{"compound": "BaPbSn2O6", "space_group": "I-42m", "method": "GGA-PBE", "hole mass (harmonic mean over directions) [m_e]": 1.808}
{"compound": "rhombohedral ordered In₀.₅Ga₀.₅P", "space_group": "#160", "system": "(0001)-plane biaxial strain: +1%", "method": "GGA-PBE", "computed band gap [eV]": 0.55, "lab value": "unstrained In0.5Ga0.5P (phase not stated): band gap = 1.8 eV"}
{"compound": "γ-zinc chloride", "method": "PBE+D3(BJ)", "static dielectric constant": 5.9}
{"compound": "hexagonal ordered In₀.₅Ga₀.₅S", "space_group": "#187", "system": "(0001)-plane biaxial strain: +1.5%", "method": "PBE+D3(BJ)", "remark": "doubtful", "mean electronic relative permittivity": 6.912, "long-wavelength refractive index (mean over directions)": 2.629}
{"compound": "trigonal NbMo₂S₃Se₃", "space_group": "#156", "method": "PBE+D3(BJ)", "volume [Å³ per atom]": 18.6}
{"compound": "orthorhombic ScGaZnO₄", "space_group": "#74", "method": "SevenNet-0 (machine-learned potential)", "shear modulus (Hill average) [GPa]": 60.30, "Young's modulus (Hill average) [GPa]": 159.6, "Poisson's ratio (Hill average)": 0.323, "longitudinal speed of sound in a polycrystal [km/s]": 6.790, "transverse speed of sound in a polycrystal [km/s]": 3.470, "elastic Debye temperature [K]": 511.9}
{"compound": "tetragonal LiLaIn₆", "space_group": "#123", "system": "under uniaxial strain of +3% in the [110] direction", "method": "r²SCAN", "remark": "doubtful: the k-mesh, or the interpolation on it, may be too coarse", "energy relative to the unstrained cell [meV/atom]": 2.089, "uniaxial stress, positive in tension [GPa]": 1.218}
{"compound": "orthorhombic GeMoN₂F₄", "space_group": "#38", "method": "AM05", "remark": "doubtful", "hole mass (harmonic mean over directions) [m_e]": 3.136}
{"compound": "tetragonal K₂NiO₂", "space_group": "#139", "system": "(001)-plane biaxial strain: -2%", "method": "GGA-PBEsol", "strain normal to the (001) plane [%]": 1.015}
{"compound": "Ru5Co", "space_group": "P-6m2", "system": "on the lattice of Ru5Ir", "method": "LDA", "net magnetic moment [μB per atom]": 0.18}
{"compound": "orthorhombic RuCo₂PtAl₄", "space_group": "#65", "system": "(001)-plane biaxial strain: -1.5%", "method": "LDA", "volume [Å³ per atom]": 12.0}
{"compound": "orthorhombic NbIr", "space_group": "#51", "method": "r²SCAN", "formation energy [eV per atom]": -0.58}
{"compound": "orthorhombic AlB₃N₃As", "space_group": "#44", "method": "HSE06@PBE", "computed smallest direct gap [eV]": 2.931}
{"compound": "orthorhombic Ga₃PAs₂", "space_group": "#44", "method": "r²SCAN+rVV10", "formation energy [eV per atom]": -0.46}
{"compound": "rhombohedral LaFeO3", "space_group": "R-3c", "method": "GGA-PBEsol", "density [g/cm³]": 6.833, "mean distance to the nearest neighbour [Å]": 2.065, "lattice constant a [Å]": 5.551, "lattice constant c [Å]": 13.27, "mean distance from the Fe site to its 6 nearest neighbours [Å]": 1.987, "lab value": "LaFeO3 (perovskite, Pnma): density = 6.631 g/cm³ (from unit-cell volume)"}
{"compound": "orthorhombic ordered Sn₀.₅Ge₀.₅Se", "space_group": "#31", "method": "LDA", "hole mass (harmonic mean over directions) [m_e]": 0.190}
{"compound": "hexagonal indium monotelluride", "space_group": "#194", "method": "rev-vdW-DF2", "formation energy [eV per atom]": -0.40, "lab value": "InTe (I4/mcm): formation enthalpy = -71.2 kJ/mol (298.15 K, direct synthesis in a calorimetric bomb)"}
{"compound": "SnZn2SeTe2", "space_group": "Cm", "method": "r²SCAN", "mean distance from the Sn site to its first shell of neighbours [Å]": 3.237}
{"compound": "rhombohedral HAsTe₃", "space_group": "#148", "method": "PBE+D3(BJ)", "volume [Å³ per atom]": 22.6}
{"compound": "tetragonal Sr₂TiN₂I₂", "space_group": "#139", "system": "pressurized to 10 GPa", "method": "GGA-PBEsol", "remark": "doubtful: the gap is so narrow that the bands may be inverted", "hole mass (harmonic mean over directions) [m_e]": 1.150}
{"compound": "Al3NP2", "space_group": "P3m1", "method": "r²SCAN", "formation energy [eV per atom]": -0.73}
{"compound": "LaPrCl6", "space_group": "P-6", "system": "+1.6% biaxial strain in the (0001) plane", "method": "HSE", "net magnetic moment [μB per atom]": 0.25}
{"compound": "rhombohedral Cs₂Tl₂I₃Cl₃", "space_group": "#160", "system": "+1% biaxial strain parallel to (0001), zero out-of-plane strain", "method": "HSE06@PBE", "computed smallest direct gap [eV]": 1.713}
{"compound": "Sc3TlC", "space_group": "Pm-3m", "method": "PET-OMat-S (machine-learned potential)", "bulk modulus [GPa]": 94}
{"compound": "hexagonal Ti₃B₂Si", "space_group": "#194", "method": "PET-OMAD-S (machine-learned potential)", "remark": "without LO-TO splitting", "highest zone-center phonon frequency [cm⁻¹]": 592}
{"compound": "bcc tantalum", "method": "MS2", "density of states within about 0.2 eV of the Fermi level [states/eV per atom]": 1.294, "mean Fermi velocity [10⁵ m/s]": 6.188}
{"compound": "In3GaAl2N6", "space_group": "P3m1", "method": "PET-OMat-S (machine-learned potential)", "remark": "without LO-TO splitting", "highest zone-center phonon frequency [cm⁻¹]": 746}
{"compound": "monoclinic ordered Ge₀.₂₅Si₀.₇₅O₂", "space_group": "#5", "system": "(001)-plane biaxial strain: +2.4%", "method": "rigid-ion Morse (force field)", "volume [Å³ per atom]": 15.6}
{"compound": "trigonal In₂B₄N₅P", "space_group": "#156", "method": "r²SCAN+rVV10", "computed band gap [eV]": 0.00}
{"compound": "tetragonal NaMnVF₆", "space_group": "#102", "method": "GGA-PBEsol", "volume [Å³ per atom]": 12.7}
{"compound": "rutile tin dioxide", "method": "GGA-PBE", "remark": "without LO-TO splitting", "highest zone-center phonon frequency [cm⁻¹]": 705, "lab value": "highest zone-centre phonon = 779.5 cm⁻¹ (rutile, powder, 80 K, Raman spectroscopy)"}
{"compound": "Ti3C2Ge", "space_group": "P63/mmc", "system": "-2% uniaxial strain along [1-100]", "method": "GGA-PBE", "computed band gap [eV]": 0.00, "lab value": "unstrained Ti3C2Ge (MAX phase, P63/mmc): band gap = 0 eV (a metal, no gap)"}